{"compound": "intermetallic AuCu2", "space_group": "P-3m1", "system": "under uniaxial strain of -1% in the [0001] direction", "method": "LDA", "density of states within about 0.2 eV of the Fermi level [states/eV per atom]": 0.287, "mean Fermi velocity [10⁵ m/s]": 10.63, "energy relative to the unstrained cell [meV/atom]": 0.864, "uniaxial stress, positive in tension [GPa]": -2.014}
{"compound": "HfGe2SiO8", "space_group": "Pm", "method": "vdW-DF2", "volume [Å³/atom]": 10.7}
{"compound": "B2 CoAl", "method": "EAM (force field)", "volume [Å³/atom]": 10.9}
{"compound": "ordered Hf0.4Zr0.6S2", "space_group": "I4/mmm", "method": "PBEsol", "density of states within about 0.4 eV of the Fermi level [states/eV per atom]": 0.244}
{"compound": "calcium zirconium carbide (CaZrC4)", "space_group": "P-1", "system": "P-1 ordered phase, 50% dissimilar pairs", "method": "LDA", "theoretical band gap [eV]": 0.00}
{"compound": "TiGeSi", "space_group": "F222", "system": "-3% uniaxial strain along [001]", "method": "PET-OMat-S (machine-learned potential)", "volume [Å³/atom]": 14.9}
{"compound": "ordered CdSe0.5Te0.5", "space_group": "P-4m2", "system": "+3% biaxial strain parallel to (001)", "method": "PET-MAD-S 1.6 (machine-learned potential)", "remark": "without LO-TO splitting", "highest zone-center phonon [cm-1]": 156}
{"compound": "manganese telluride (MnTe)", "space_group": "P63/mmc", "method": "MS2", "remark": "not the ground state", "density of states within about 0.2 eV of the Fermi level [states/eV per atom]": 0.542, "spin polarisation near the Fermi level [%]": -5.29, "largest spin moment on one atom [μB]": 3.846, "experiment": "ordered moment = 4.62 μB (for Mn, at 2 K, by neutron diffraction, on a single crystal)"}
{"compound": "rock-salt InN", "space_group": "Fm-3m", "system": "+0.75% uniaxial strain along [001]", "method": "PBEsol", "lowest optical phonon at the zone centre (negative if imaginary) [cm⁻¹]": 247.1}
{"compound": "NbSiC2", "space_group": "P63mc", "method": "PET-OMat-S (machine-learned potential)", "remark": "without LO-TO splitting", "highest zone-center phonon [cm-1]": 708}
{"compound": "hexagonal GaP", "method": "PBE+D3(BJ)", "hole mass (harmonic mean over directions) [m_e]": 0.258, "experiment": "GaP (F-43m): hole mass = 0.6 m_e (weighted average)"}
{"compound": "mercury beryllium sulfide (HgBeS2)", "space_group": "P-6m2", "method": "r2SCAN+rVV10+SOC", "remark": "doubtful: it includes the strain energy of another functional's geometry", "formation energy [eV/atom]": -0.46}
{"compound": "Sn2Si4C5Ge", "space_group": "Pm", "system": "[100] axis strained by +2.4%, remaining dimensions unchanged", "method": "vdW-DF-cx", "theoretical band gap [eV]": 0.00}
{"compound": "InAl2AsP2", "space_group": "Cm", "method": "PBE", "lowest optical phonon at the zone centre (negative if imaginary) [cm⁻¹]": 79.45}
{"compound": "lanthanum magnesium germanide (LaMg2Ge2)", "space_group": "P-3m1", "system": "cell parameters taken from LaAl2Ge2", "method": "LAK", "density of states within about 0.2 eV of the Fermi level [states/eV per atom]": 0.483}
{"compound": "wurtzite ZnO", "system": "under uniaxial strain of +0.5% in the [11-20] direction", "method": "PBE", "volume [Å³/atom]": 12.4, "experiment": "unstrained ZnO (P63mc): volume = 11.90 Å³/atom (298 K, diffraction)"}
{"compound": "ordered Sn0.5Si0.5O2", "space_group": "Ima2", "method": "MACE-MPA-0+D3(BJ) (machine-learned potential)", "formation energy [eV/atom]": -2.15}
{"compound": "intermetallic RhCo2", "space_group": "P-6m2", "method": "PBE", "volume [Å³/atom]": 12.2}
{"compound": "NbIr", "space_group": "P4/mmm", "method": "PBEsol", "lattice constant a [Å]": 2.839, "lattice constant c [Å]": 3.859, "density [g/cm³]": 15.22, "mean distance to the nearest neighbour [Å]": 2.785, "experiment": "a = 2.848, c = 3.863 Å (diffraction), density = 15.2 g/cm³ (L1_0)"}
{"compound": "lanthanum tantalum oxide (LaTaO4)", "space_group": "P2/c", "system": "under uniaxial strain of +0.5% in the [001] direction", "method": "r2SCAN", "hole mass (harmonic mean over directions) [m_e]": 1.901, "energy relative to the unstrained cell [meV/atom]": 0.195, "uniaxial stress, positive in tension [GPa]": 0.923}
{"compound": "tin zinc sulfide (SnZnS2)", "space_group": "R3m", "system": "-1.2% biaxial strain parallel to (0001)", "method": "rev-vdW-DF2", "energy relative to the unstrained cell [meV/atom]": 2.672}
{"compound": "MoPAs", "space_group": "Cm", "method": "SevenNet-0 (machine-learned potential)", "shear modulus (Hill average) [GPa]": 39.33, "Young's modulus (Hill average) [GPa]": 108.0, "Poisson's ratio (Hill average)": 0.372, "longitudinal speed of sound in a polycrystal [km/s]": 5.250, "transverse speed of sound in a polycrystal [km/s]": 2.367, "elastic Debye temperature [K]": 315.9}
{"compound": "ordered ZnSn0.5Si0.25Ge0.25N2", "space_group": "P1", "system": "-3% biaxial strain parallel to (001)", "method": "PBE", "hole mass (harmonic mean over directions) [m_e]": 0.460, "energy relative to the unstrained cell [meV/atom]": 21.43, "mean in-plane stress, positive in tension [GPa]": -9.056}
{"compound": "intermetallic TiW", "space_group": "Pm-3m", "system": "[111] axis strained by +2.4%, remaining dimensions unchanged", "method": "EAM (force field)", "lowest optical phonon at the zone centre (negative if imaginary) [cm⁻¹]": 226.2}